First-principles data

[PBEsol] olivine FeO4P (remark: not the ground state): formation enthalpy = -1.84 eV per atom; vs lab value: formation enthalpy = -2.165 eV/atom (heterosite)
[PET-OMat-S+D3(BJ) (machine-learned potential)] Al6Ga2NP7 (#8), +1.5% shear, axes [001] and [010]: strain energy = 0.542 meV/atom, shearing stress = 0.612 GPa
[PBEsol] AlBa2O6Ta (#123), (001) in-plane biaxial strain of +2%: a-axis lattice constant = 4.082 Å, length of lattice vector c = 7.882 Å, D_calc = 7.316 g/cm^3, mean nearest-neighbor separation = 2.144 Å, smallest first-neighbour distance of aluminum = 1.982 Å, distance from Al to its farthest first-shell neighbor = 2.041 Å
[HSE06] SnSSe, sheet, +1% biaxial strain in its plane (remark: doubtful): IP = 6.95 eV
[rSCAN] PbSn4Te5 (I4/mmm), +3% uniaxial strain along [100], other dimensions held: strain energy = 7.421 meV/atom, uniaxial stress σ (positive in tension) = 2.288 GPa
[SevenNet-l3i5 (machine-learned potential)] ordered InP0.8As0.2 (#44), uniaxially strained by +3% along [010]: cell volume per atom = 27.4 Å³ per atom
[MACE-MPA-0 (machine-learned potential)] ordered W0.5Mo0.5Te2, nanosheet, in-plane strain: +4.8%, biaxial: strain energy = 48.86 meV/atom, average in-plane stress (tensile positive) = 3.950 N/m
[r2SCAN] ScGa2N3 (Imm2) (remark: doubtful): direction-averaged hole mass mh (harmonic mean) = 1.984 m_0
[SevenNet-0 (machine-learned potential)] Al3La2O9Sc (#65): lowest ω_opt(Γ) (< 0 if imaginary) = -230.9 cm-1
[PBE] ordered W0.75Mo0.25Se3 (#123): lowest ω_opt(Γ) (< 0 if imaginary) = -87.89 cm-1
[PBEsol] Al3AuLa (#107), at 6 GPa: cell volume per atom = 19.3 Å³ per atom
[rSCAN] Bi (#129): ⟨vF⟩ = 11.79 10⁵ m/s
[revPBE] CGe3Si4 (#38), uniaxially strained by -0.5% along [010]: electronic DOS in a window of about ±0.2 eV centered on the Fermi energy = 0.111 states/eV per atom
[LDA] Mg4Ni3 (#12) (remark: doubtful: it includes the strain energy of another functional's geometry): formation enthalpy = -0.01 eV per atom
[PET-OMat-S (machine-learned potential)] Co3Rh3Ru2 (#156), (0001) in-plane biaxial strain of +3%: cell volume per atom = 13.6 Å³ per atom
[optB88-vdW] Ti3Ta3Al2C4 (P-3m1), +1.6% biaxial strain in the (11-20) plane, other dimensions held: computed bandgap = 0.00 eV
[LDA] B6La (#221), at 2 GPa: cell volume per atom = 9.8 Å³ per atom; vs lab value: B6La (Pm-3m) at ambient pressure: volume = 10.26 Å³/atom (diffraction)
[PBE] CoMoSi (#216), (001) in-plane biaxial strain of -1%: electronic DOS in a window of about ±0.2 eV centered on the Fermi energy = 1.223 states/eV per atom, ⟨vF⟩ = 1.962 10⁵ m/s, electron spin polarization in an energy window around EF = 46.62 %, maximum spin magnetic moment on a single atom = 0.474 Bohr magnetons
[LDA] Sc2GeSiO7 (Cm): average electron effective mass = 2.13 m_0
[PBEsol] Pt (#225): electronic DOS in a window of about ±0.2 eV centered on the Fermi energy = 1.791 states/eV per atom, ⟨vF⟩ = 4.367 10⁵ m/s, modulus of rigidity (Hill average) = 66.02 GPa, VRH Young's modulus = 184.1 GPa, elastic stiffness coefficient c44 = 78.12 GPa, vt (polycrystal) = 1.750 km/s; vs lab value: shear modulus = 60.8 GPa (fcc (A1)), Young's modulus = 170 GPa (fcc, 293 K), C44 = 76.5 GPa (single crystal, 300 K), transverse speed of sound = 1.67 km/s (298 K)
[LDA] gamma-FeH2Ti (#65) (remark: doubtful: it includes the strain energy of another functional's geometry): formation enthalpy = -0.49 eV per atom
[PBE+U] AlFMn2O3 (#62): a-axis lattice constant = 10.34 Å, unit-cell parameter b = 3.302 Å, length of lattice vector c = 10.84 Å
[MACE-MPA-0 (machine-learned potential)] C4Nb3W (#221): formation enthalpy = -0.36 eV per atom
[PBEsol] PSbZn3 (#25), (001) in-plane biaxial strain of +2.4%: electronic DOS in a window of about ±0.2 eV centered on the Fermi energy = 0.187 states/eV per atom, mean in-plane stress σ∥ (positive = tensile) = 2.053 GPa
[r²SCAN+rVV10] ReS8TaV2 (#10): electronic DOS in a window of about ±0.4 eV centered on the Fermi energy = 0.560 states/eV per atom
[r2SCAN] LaO3Sc (#156): cell volume per atom = 13.9 Å³ per atom; vs lab value: LaO3Sc (Pnma): volume = 13.31 Å³/atom (diffraction)
[LDA] GeMgN2 (#156): cell volume per atom = 11.7 Å³ per atom
[LDA+U] Br2MnO2Zr (#25): maximum spin magnetic moment on a single atom = 4.184 Bohr magnetons
[PBE] FeGe7Hf8Ti2 (#162): formation enthalpy = -0.61 eV per atom
[MACE-MPA-0 (machine-learned potential)] Si6Ta2Ti (#21): formation enthalpy = -0.51 eV per atom
[PBE+U] AuEuIn (#62): formation enthalpy = -0.66 eV per atom
[TPSS] ordered Ta0.5Nb0.5N (#44): electronic DOS in a window of about ±0.4 eV centered on the Fermi energy = 0.082 states/eV per atom